First-principles data

Compound	Space group	Case	Method	Remark	ω_max(Γ) [1/cm]	experimental value
K2HF	P4/mmm	(110)-plane biaxial strain: +3%, cell clamped out of plane	r2SCAN	without LO-TO splitting	623	-
rock-salt TiN	Fm-3m	-	LDA	without LO-TO splitting	553	-
Mo4SSe5Te2	Pm	-	PET-OMAD-S+D3(BJ) (machine-learned potential)	without LO-TO splitting	395	-
BCT-ZnO	-	uniaxial ε_[001] = +2%, ε_⊥ = 0	SevenNet-l3i5 (machine-learned potential)	without LO-TO splitting	521	unstrained ZnO (P63mc): highest zone-centre phonon = 551.7 cm⁻¹ (single crystal, 10 K, inelastic neutron scattering)
CdZn4S5	I-4m2	-	Stillinger-Weber (force field)	without LO-TO splitting	465	-
quartz (SiO2)	P3221	(0001)-plane biaxial strain: +3%, cell clamped out of plane	PBE	without LO-TO splitting	1140	unstrained SiO2 (P3221): highest zone-centre phonon = 1157 cm⁻¹ (1.5 K, infrared reflectivity fit)
SnGeSi4N8	Pm	-	GFN1-xTB (tight binding)	without LO-TO splitting	939	-
fluorite-type CoSi2	Fm-3m	at 6 GPa	PBEsol	without LO-TO splitting	364	-